First-principles data

According to PBE, hexagonal Ir2N in P6_3/mmc has a mean atomic volume of 12 Å³ per atom.

At the RPBE level, rutile SnO2 shows a mean atomic volume of 13 Å³ per atom. Measurements on it find a volume of 11.92 Å³/atom (diffraction).